We ran DFT-PBEsol on ZnB4In in Pmmm and found that its density is 6.166 g/cm³, its avg. NN distance rNN is 2.022 angstrom, its a is 3.124 angstrom, its length of lattice vector b is 3.568 angstrom, its unit-cell edge length c is 5.399 angstrom and its average distance from the In site to its 12 nearest neighbors is 2.552 angstrom.
We ran DFT-PBEsol on MoS₅Ti in Pmn2₁ (external pressure of 4 GPa) and found that its density is 3.674 g/cm³, its avg. NN distance rNN is 2.199 angstrom, its d_min(S–first shell) is 2.058 angstrom, its longest center-to-vertex distance in the S coordination polyhedron is 2.387 angstrom and its relative change in volume ΔV/V0 is -14.09 %.
When rock-salt SrSe in Fm-3m is calculated with DFT-r2SCAN, the density is 4.469 g/cm³, the avg. NN distance rNN is 3.140 angstrom, the a is 6.279 angstrom and the average distance from the Se site to its 6 nearest neighbors is 3.140 angstrom. In experiments on it, the density is 4.544 g/cm³ and a = 6.232 Å (NaCl type).
We ran DFT-PBEsol on TiNbO4 in P-4m2 and found that its density is 5.639 g/cm³, its avg. NN distance rNN is 1.961 angstrom, its a is 3.449 angstrom, its unit-cell edge length c is 5.070 angstrom and its average distance from the Ti site to its 4 nearest neighbors is 1.963 angstrom.
When BAl2As2Sb in Imm2 is calculated with DFT-PBEsol, the density is 4.373 g/cm³, the avg. NN distance rNN is 2.250 angstrom, the a is 3.890 angstrom, the length of lattice vector b is 11.68 angstrom, the unit-cell edge length c is 5.621 angstrom and the average distance from the B site to its 4 nearest neighbors is 2.208 angstrom.
We ran DFT-PBEsol on AlCd in Pm3̄m and found that its density is 5.839 g/cm³, its avg. NN distance rNN is 2.953 angstrom, its a is 3.410 angstrom and its minimum pair distance r_min around Cd sites is 2.953 angstrom.
When ordered CdS₀.₅Se₀.₅ in R3̄m is calculated with DFT-PBEsol, the density is 6.690 g/cm³, the avg. NN distance rNN is 2.734 angstrom, the a is 3.888 angstrom, the unit-cell edge length c is 19.10 angstrom and the average distance from the Cd site to its 6 nearest neighbors is 2.752 angstrom.
We ran PBE+D3(BJ) on Ti2S3Se in P-3m1 and found that its density is 4.031 g/cm³, its avg. NN distance rNN is 2.429 angstrom, its a is 3.387 angstrom, its unit-cell edge length c is 22.47 angstrom and its average distance from the Ti site to its 6 nearest neighbors is 2.442 angstrom.
We ran PBE+D3(BJ) on O₄Te₂Ti₃ in P3̄m1 and found that its density is 5.614 g/cm³, its avg. NN distance rNN is 2.262 angstrom, its a is 3.096 angstrom, its unit-cell edge length c is 16.50 angstrom and its average distance from the O site to its 3 nearest neighbors is 2.012 angstrom.
When HgAgBrI in P3m1 is calculated with PBE+D3(BJ), the density is 7.248 g/cm³, the avg. NN distance rNN is 2.896 angstrom, the a is 4.178 angstrom, the unit-cell edge length c is 23.42 angstrom and the average distance from the Hg site to its 7 nearest neighbors is 3.013 angstrom.
When GaInO₃ in I4/mcm is calculated with DFT-PBE, the density is 6.820 g/cm³, the avg. NN distance rNN is 2.014 angstrom, the a is 5.552 angstrom, the unit-cell edge length c is 7.347 angstrom and the average distance from the In site to its 4 nearest neighbors is 2.250 angstrom.
We ran DFT-PBE on NiO in Fm-3m (-0.8% biaxial strain in the (110) plane) (remark: not the ground state) and found that its density is 6.672 g/cm³, its avg. NN distance rNN is 2.091 angstrom, its d_min(Ni–first shell) is 2.091 angstrom and its longest center-to-vertex distance in the Ni coordination polyhedron is 2.109 angstrom. As measured, unstrained NiO (bunsenite, Fm-3m) has a density of 6.809 g/cm³ (X-ray).
We ran DFT-PBE on Sn3C2Ge in I-4m2 and found that its density is 6.162 g/cm³, its avg. NN distance rNN is 2.319 angstrom, its a is 3.847 angstrom, its unit-cell edge length c is 16.49 angstrom and its average Sn-site bond length (first coordination sphere) is 2.270 angstrom.
When ordered Zr₀.₅Ti₀.₅Se₂ in P3̄m1 is calculated with PBE+D3(BJ), the density is 5.633 g/cm³, the avg. NN distance rNN is 2.617 angstrom, the a is 3.616 angstrom, the unit-cell edge length c is 11.84 angstrom and the average distance from the Se site to its 3 nearest neighbors is 2.617 angstrom.
When cubic perovskite strontium titanate is calculated with DFT (LDA), the density is 5.291 g/cm³, the avg. NN distance rNN is 2.091 angstrom, the a is 3.862 angstrom and the average distance from the Sr site to its 12 nearest neighbors is 2.731 angstrom. In experiments on it, the density is 5.13 g/cm³ (specific gravity) and a = 3.905 Å (cubic perovskite, bulk).
We ran DFT-r2SCAN on CuAl2-type dichromium boride and found that its density is 6.902 g/cm³, its avg. NN distance rNN is 2.160 angstrom, its a is 5.106 angstrom, its unit-cell edge length c is 4.238 angstrom and its average distance from the Cr site to its 15 nearest neighbors is 2.508 angstrom. Experiment gives it a density of 6.53 g/cm³ (tetragonal) and a = 5.18, c = 4.316 Å (CuAl2 type).
When MgO₈Sc₄Zn in F4̄3m is calculated with DFT-PBEsol, the density is 4.000 g/cm³, the avg. NN distance rNN is 2.042 angstrom, the a is 8.707 angstrom and the average distance from the Sc site to its 6 nearest neighbors is 2.101 angstrom.
When niobium disulfide in P3̄m1 is calculated with PBE+D3(BJ), the density is 4.783 g/cm³, the avg. NN distance rNN is 2.467 angstrom, the a is 3.317 angstrom, the unit-cell edge length c is 5.720 angstrom and the average distance from the Nb site to its 6 nearest neighbors is 2.467 angstrom. In the lab, NbS2 (P-3m1) shows a = 3.42, c = 5.938 Å (film, 293 K, synchrotron powder XRD). In the lab, NbS2 (rhombohedral, R3m) shows a density of 4.4 g/cm³ (298 K).
When CoNbSi in P6̄2m is calculated with DFT-PBEsol, the density is 7.604 g/cm³, the avg. NN distance rNN is 2.423 angstrom, the a is 6.134 angstrom, the unit-cell edge length c is 3.618 angstrom and the average distance from the Nb site to its 15 nearest neighbors is 2.842 angstrom.
When La2TiFeO6 in Amm2 is calculated with DFT-r2SCAN, the density is 4.049 g/cm³, the avg. NN distance rNN is 1.936 angstrom, the a is 7.256 angstrom, the length of lattice vector b is 6.226 angstrom, the unit-cell edge length c is 8.669 angstrom and the average distance from the La site to its 3 nearest neighbors is 2.317 angstrom.
We ran PBE+D3(BJ) on Cd₂O₄SnZn in Amm2 (external pressure of 4 GPa) and found that its density is 7.382 g/cm³, its avg. NN distance rNN is 2.146 angstrom and its d_min(O–first shell) is 2.030 angstrom.
We ran DFT-PBEsol on BaGeZr2O6 in Pmm2 and found that its density is 5.673 g/cm³, its avg. NN distance rNN is 2.119 angstrom, its a is 4.137 angstrom, its length of lattice vector b is 8.266 angstrom, its unit-cell edge length c is 4.181 angstrom and its average distance from the Ge site to its 4 nearest neighbors is 2.174 angstrom.
When AlLa₃ in Pm3̄m is calculated with DFT-PBEsol, the density is 6.290 g/cm³, the avg. NN distance rNN is 3.460 angstrom, the a is 4.893 angstrom and the average distance from the La site to its 12 nearest neighbors is 3.460 angstrom. In the lab, AlLa3 (Pm-3m) shows a density of 5.576 g/cm³ (cubic, X-ray density) and a = 5.049 Å (single crystal, 40 K, single-crystal X-ray diffraction).
We ran DFT-PBEsol on Hf₂S₆Zr in Immm and found that its density is 6.046 g/cm³, its avg. NN distance rNN is 2.664 angstrom, its a is 4.362 angstrom, its length of lattice vector b is 6.168 angstrom, its unit-cell edge length c is 13.08 angstrom and its average distance from the S site to its 4 nearest neighbors is 2.671 angstrom.
We ran DFT-r2SCAN on calcite-type vanadium borate and found that its density is 4.060 g/cm³, its avg. NN distance rNN is 1.510 angstrom, its a is 4.627 angstrom, its unit-cell edge length c is 14.53 angstrom and its average distance from the V site to its 6 nearest neighbors is 2.030 angstrom. Experimentally, VBO3 (R-3c) has a = 4.573, c = 14.32 Å (diffraction).
When manganese gallium nitride in Pm3̄m is calculated with DFT-PBEsol, the density is 7.986 g/cm³, the avg. NN distance rNN is 2.017 angstrom, the a is 3.725 angstrom and the average distance from the Mn site to its 2 nearest neighbors is 1.862 angstrom. As measured, it has a = 3.903 Å (perovskite type, powder, 293 K).
When InGaTe2 in R3m is calculated with PBE+D3(BJ), the density is 5.650 g/cm³, the avg. NN distance rNN is 2.696 angstrom, the a is 4.196 angstrom, the unit-cell edge length c is 25.43 angstrom and the average distance from the Te site to its 3 nearest neighbors is 2.774 angstrom.
We ran DFT-PBEsol on Mn₂MoO₇Si in Cm and found that its density is 4.268 g/cm³, its avg. NN distance rNN is 1.764 angstrom, its a is 6.405 angstrom, its length of lattice vector b is 8.609 angstrom, its unit-cell edge length c is 4.985 angstrom and its angle between the a and c axes of the conventional cell is 101.7 degrees.
We ran DFT-PBEsol on ErHf₂Zr in Pmm2 and found that its density is 11.08 g/cm³, its avg. NN distance rNN is 3.135 angstrom, its a is 3.212 angstrom, its length of lattice vector b is 5.114 angstrom, its unit-cell edge length c is 5.615 angstrom and its average distance from the Er site to its 12 nearest neighbors is 3.208 angstrom.
We ran DFT-PBEsol on Al₈C₃Sn₃ in C2/m and found that its density is 4.170 g/cm³, its avg. NN distance rNN is 2.150 angstrom, its a is 21.89 angstrom, its length of lattice vector b is 3.255 angstrom, its unit-cell edge length c is 7.117 angstrom and its angle between the a and c axes of the conventional cell is 107.3 degrees.
We ran DFT-PBEsol on ZrNb4TaN6 in P3m1 and found that its density is 9.418 g/cm³, its avg. NN distance rNN is 2.189 angstrom, its a is 3.113 angstrom, its unit-cell edge length c is 15.29 angstrom and its average distance from the Ta site to its 6 nearest neighbors is 2.171 angstrom.
We ran DFT-PBEsol on FeInO₃ in R3̄c and found that its density is 7.131 g/cm³, its avg. NN distance rNN is 1.967 angstrom, its a is 5.302 angstrom, its unit-cell edge length c is 12.55 angstrom and its average distance from the Fe site to its 6 nearest neighbors is 1.935 angstrom.